With r²SCAN, we obtain for BIn3P4 (Pmm2) a minimum optical phonon frequency ω_min at the Γ point (imaginary modes negative) of 60.27 cm⁻¹.
With GGA-PBEsol, we obtain for Nb2Ti2CN2 (Imm2) (on the lattice of Nb2Mo2CN2) a N(E) within ~0.2 eV of EF of 0.480 states/eV per atom.
In the lab, unstrained AlCuO2 (rhombohedral delafossite, R-3m) shows a highest zone-centre phonon of 767.2 cm⁻¹ (Raman spectroscopy). With GGA-PBEsol, we obtain for 2H-AlCuO2 (-3% uniaxial strain along [1-100]) (remark: without LO-TO splitting) a highest optical phonon frequency at Γ of 853 cm⁻¹.
Calculations on Mo2TiTe6 (R-3) with HSE12s (remark: doubtful: a missing or small moment may come from starting with too little spin, or none) yield a N(E) within ~0.4 eV of EF of 0.376 states/eV per atom.
Calculations on AlAuOSe (Cmme) with r²SCAN yield a N(E) within ~0.2 eV of EF of 0.111 states/eV per atom.
Experiment gives BeO (P63mc) a volume of 6.90 Å³/atom (diffraction). Calculations on bromellite (BeO) with r²SCAN yield a cell volume per atom of 6.9 Å³/atom.
Calculations on CsKBrI (R3m) (+1% uniaxial strain along [0001]) with MS2 yield a cell volume per atom of 46.7 Å³/atom.
With HSE, we obtain for Al3NiPdPtZr3 (P-6) a calculated energy band gap of 0.00 eV.
Calculations on CdHgS3SeZn2 (Amm2) (+0.75% biaxial strain in the (100) plane) with r²SCAN yield a minimum optical phonon frequency ω_min at the Γ point (imaginary modes negative) of 28.05 cm⁻¹.
Calculations on Nb4VN5 (Amm2) with MACE-MPA-0 (machine-learned potential) yield a formation enthalpy of -1.00 eV atom⁻¹.
When GaAs0.6Sb0.4 (alloy, F-43m) is measured, the band gap is 0.95 eV (298 K, E0 transition; flash-evaporated films and bulk samples, optical measurement). Calculations on Ga5As3Sb2 (R3m) with HISS yield a calculated direct gap Eg,dir of 0.492 eV.
With GGA-PBEsol, we obtain for Cd3Cs2S8Zr2 (P-1) a B0 of 17 GPa.
When unstrained Se (P3221) is measured, the smallest direct gap is 1.95 eV (at an unstated temperature). With r2SCAN+D3(BJ), we obtain for trigonal Se (P3121) (+3% uniaxial strain along [0001], other dimensions held) a calculated direct gap Eg,dir of 0.983 eV.
Calculations on O2Ti3VZr2 (Imm2) (-3.6% uniaxial strain along [010]) with PET-MAD-S 1.6 (machine-learned potential) yield a minimum optical phonon frequency ω_min at the Γ point (imaginary modes negative) of 123.6 cm⁻¹.
Calculations on Cl6InMgRb (P312) with HSE yield a calculated energy band gap of 5.31 eV.
Calculations on orthorhombic FeS2 (+0.75% biaxial strain in the (001) plane) with HSEsol yield a calculated direct gap Eg,dir of 2.976 eV.
Calculations on Ge2P3SbZn2 (C2) with GGA-PBEsol yield a cell volume per atom of 21.5 Å³/atom.
Experimentally, unstrained GeMgO3 (R-3) has a volume of 9.67 Å³/atom (diffraction). With GGA-PBEsol, we obtain for GeMgO3 ilmenite (-2% uniaxial strain along [0001]) a cell volume per atom of 9.7 Å³/atom.
Calculations on Ta3W5 (Im-3m) with r²SCAN yield a N(E) within ~0.2 eV of EF of 0.507 states/eV per atom, a VRH shear modulus G of 96.30 GPa, a Hill-averaged Young's modulus of 258.7 GPa, a C11 of 429.1 GPa, a C12 of 197.9 GPa and a C44 of 85.20 GPa.
Calculations on BPt2 (I4/mcm) (on the lattice of Co2B) with GGA-PBEsol yield a N(E) within ~0.4 eV of EF of 0.326 states/eV per atom and a maximum phonon frequency at Γ (simulation cell) of 727.9 cm⁻¹.
With r²SCAN, we obtain for RbNaTeBr4Cl2 (C2) a minimum optical phonon frequency ω_min at the Γ point (imaginary modes negative) of 14.65 cm⁻¹.
Calculations on B2BaRh3 (P6/mmm) (-1% biaxial strain in the (0001) plane) with SevenNet-0 (machine-learned potential) yield a cell volume per atom of 14.4 Å³/atom.
Calculations on AsGaIn3P3 (Amm2) (+2% biaxial strain in the (001) plane) with r²SCAN yield a cell volume per atom of 25.4 Å³/atom.
With r²SCAN, we obtain for HgSSe2Zn2 (Imm2) an electron band mass of 0.09 m0.
As measured, HfO2 (P21/c) has a thermal conductivity of 1.14 W/(m K) (monoclinic). With GGA-PBEsol, we obtain for m-HfO2 a minimum optical phonon frequency ω_min at the Γ point (imaginary modes negative) of 116.0 cm⁻¹, a κl,avg (300 K) of 12.31 W m⁻¹ K⁻¹ and a κl,avg (300 K, no isotope scattering) of 12.36 W m⁻¹ K⁻¹.
With r2SCAN+rVV10, we obtain for AsTl (P4/nmm) a cell volume per atom of 25.0 Å³/atom.
Calculations on MgBe5S2Te4 (P3m1) with HSE yield a minimum optical phonon frequency ω_min at the Γ point (imaginary modes negative) of 32.42 cm⁻¹.
With GGA-PBEsol, we obtain for GeSi5Sn2 (R3m) (remark: without LO-TO splitting) a highest optical phonon frequency at Γ of 459 cm⁻¹.
With HSE, we obtain for Fe2O5 (C2/m) (remark: not the ground state) a calculated energy band gap of 0.00 eV.
With r2SCAN+rVV10, we obtain for HfNW (P31m) a formation enthalpy of -0.88 eV atom⁻¹.
Calculations on N4TiW3 (P3m1) with r²SCAN yield a N(E) within ~0.2 eV of EF of 0.462 states/eV per atom.
With PBE0, we obtain for TlHSe (Pm) a calculated energy band gap of 1.51 eV.